First-principles data

Task: estimate the r2SCAN+rVV10 result for the (114) scheelite-type ZrGeO4 surface.
Answer: E_surf 1.58 J m-2

Task: estimate the DFT (r2SCAN) result for cubic LiTb16P15 (Im-3m) (remark: 4f levels left out).
Answer: calculated E_gap 0.00 eV

Q: What does r2SCAN+U give for tetragonal MgGaVO4 (P4122)?
A: The heat of formation is -2.60 eV per atom.

Q: What does DFT (r2SCAN) give for ZrZn3 (P63/mmc)?
A: The ΔE for the lowest-energy site swap of two unlike atoms is 2.53 eV.

Q: What does r2SCAN+rVV10 give for ZnTiNb2O8 (C2/c)?
A: The ρ is 5.40 g/cm3, the energy above the convex hull of competing phases is 3 meV atom⁻¹ and the cohesive energy is 6.42 eV per atom.

Task: estimate the DFT (r2SCAN) result for monoclinic Dy2CuGe2O8 (Cm).
Answer: ρ 7.14 g/cm3 and energy above the convex hull of competing phases 7 meV atom⁻¹

Q: What does rVV10 give for hexagonal Ni2SbTe2 (P63/mmc)?
A: The heat of formation is -0.19 eV per atom.

Task: estimate the DFT (r2SCAN) result for monoclinic RhSi29N40 (Pm) (remark: the magnetic order is undecided).
Answer: net magnetization 0.01 μ_B/atom

Task: estimate the DFT (r2SCAN) result for monoclinic La3Si2O (C2/c).
Answer: ρ 5.35 g/cm3, energy above the convex hull of competing phases 84 meV atom⁻¹, cohesive energy 5.50 eV per atom and total DOS at the Fermi energy 0.55 per eV per atom

Task: estimate the r2SCAN+rVV10 result for orthorhombic La4GeTe3 (Cmmm) (face: (0 1 0)).
Answer: surface energy γ of the (010) face with its energetically favored termination 0.53 J m-2 and (010) work function for the energetically most favorable termination 2.84 eV

Q: What does DFT (PBEsol) give for 6H-perovskite Ba3MgIr2O9?
A: The V/N is 13.3 Å3/atom.

Task: estimate the DFT (r2SCAN) result for tetragonal HgCdTe2 (I-42d).
Answer: V/N 35.4 Å3/atom

Task: estimate the DFT (r2SCAN) result for an isolated Zr impurity in hcp Co (P63/mmc).
Answer: E_sol(Zr_Co) 0.87 eV, enthalpy of solution of Zr substituting for Co at the solubility limit 1.82 eV and Zr_Co defect relaxation volume ΔV_rel 9.2 Å3

Q: What does DFT (r2SCAN) give for the (30-31) hexagonal NdNi4Ga6 surface (P-6m2) (ISPIN = 1)?
A: The E_surf is 1.39 J m-2.

Task: estimate the DFT (r2SCAN) result for tetragonal BaAgSF (P4/nmm).
Answer: heat of formation -2.27 eV per atom

Q: What does hybrid DFT (HSE06) give for orthorhombic Ag4Bi2O5 (Pnna)?
A: The calculated direct gap E_g^dir is 3.01 eV, the calculated SOC-corrected band gap is 2.86 eV, the ρ is 8.03 g/cm3 and the energy above the convex hull of competing phases is 10 meV atom⁻¹.

Task: estimate the r2SCAN+rVV10 result for HgZnGe2Sb4 (I-4).
Answer: shear modulus μ 27 GPa and modulus of elasticity 70 GPa

Q: What does r2SCAN+rVV10 give for fluorine at an interstitial site in monoclinic Sc3In2Te6 (C2/m)?
A: The binding energy of an extra fluorine atom to the host lattice is 3.11 eV, the ΔV on adding one F atom is 19.3 Å3 and the change in total cell magnetisation on addition of one fluorine atom is 0.00 μB.

Q: What does DFT (r2SCAN) give for the (310) cubic YMn7O12 surface (Im-3)?
A: The E_surf is 1.39 J m-2.

Q: What does derived from a search for surface states (r2SCAN) give for tetragonal BeCdGe2P4 (I-4)?
A: The bulk bandgap retention at the surface with a semilocal functional is 96 %.

Q: What does HSE06+D3 give for tetragonal NaZn2InTe4 (I-42m)?
A: The net magnetization is 0.00 μ_B/atom.

When Ru7B3 (P63mc) is measured, the volume is 11.37 Å³/atom (diffraction).
Task: estimate the DFT (PBEsol) result for hexagonal Ru7B3 (P63mc).
Answer: V/N 11.2 Å3/atom

Task: estimate the DFT (r2SCAN) result for orthorhombic K2PtTe2 (Immm).
Answer: compression modulus 26 GPa

Q: What does DFT (r2SCAN) give for orthorhombic Y2MgCu4Ge4 (Immm)?
A: The net magnetization is 0.00 μ_B/atom.

Task: estimate the DFT (r2SCAN) result for trigonal Rb24La7YSb16O48 (P-3m1).
Answer: heat of formation -2.14 eV per atom

Q: What does DFT (r2SCAN) give for monoclinic LuYO2(O2) (Cm)?
A: The compression modulus is 165 GPa.

Task: estimate the r2SCAN+rVV10 result for tetragonal Ru2TaGe (I4/mmm) (remark: the magnetic order is undecided).
Answer: net magnetization 0.23 μ_B/atom

Task: estimate the DFT (r2SCAN) result for trigonal PdAs2O6 (P-31m).
Answer: ρ 6.15 g/cm3 and energy above the convex hull of competing phases -22 meV atom⁻¹

Task: estimate the RPA, on RPBE's structures result for the (001) tetragonal Mo2N surface (I41/amd).
Answer: adsorption energy of CO in the random phase approximation -1.11 eV

Q: What does DFT (r2SCAN) give for rhombohedral Ni2ScSbO6 (R3)?
A: The compression modulus is 192 GPa.

Task: estimate the r2SCAN+rVV10 result for tetragonal BeGeSb2 (I-42d).
Answer: shear modulus μ 42 GPa and modulus of elasticity 101 GPa

Task: estimate the DFT (r2SCAN) result for monoclinic Bi2MgMnO6 (P21/c).
Answer: heat of formation -1.85 eV per atom